{"formula": "B2 RbBr", "xc": "GGA-PBEsol", "average volume per atom [Å^3/atom]": 33.8, "lab value": "RbBr (Fm-3m): volume 40.65 Å³/atom (diffraction)"}
{"formula": "Cs4Au6S5", "sg": "P31m", "case": "at 1 GPa", "xc": "r2SCAN meta-GGA", "average volume per atom [Å^3/atom]": 31.4, "lab value": "Cs4Au6S5 (P31m) at ambient pressure: volume 32.04 Å³/atom (diffraction)"}
{"formula": "tetragonal Ga4P3As", "sg": "P-4m2", "case": "(001)-plane biaxial strain: -1.6%", "xc": "GFN1-xTB (tight binding)", "average volume per atom [Å^3/atom]": 22.5}
{"formula": "ZB GaAs", "xc": "TPSS", "average volume per atom [Å^3/atom]": 23.3, "lab value": "volume 22.59 Å³/atom (diffraction)"}
{"formula": "trigonal NbSnTe4", "sg": "P3m1", "case": "(0001)-plane biaxial strain: +0.75%", "xc": "rVV10", "average volume per atom [Å^3/atom]": 31.5}
{"formula": "tetragonal Ti2V2Mn2FeCo", "sg": "P4mm", "xc": "GGA-PBEsol", "average volume per atom [Å^3/atom]": 12.0}
{"formula": "tetragonal Na2SrV2O7", "sg": "I4/mmm", "xc": "PBE+U", "average volume per atom [Å^3/atom]": 12.1}
{"formula": "orthorhombic NaAlAsI", "sg": "Fmmm", "case": "(010)-plane biaxial strain: +1%", "xc": "GGA-PBE", "average volume per atom [Å^3/atom]": 28.5}